Zr9Pd11 (I4/m): theory against experiment

Lattice constant c: calculated: r2SCAN meta-GGA 6.817 Å | lab: 6.94 Å
Lattice constant a: calculated: r2SCAN meta-GGA 10.4 Å | lab: 10.31 Å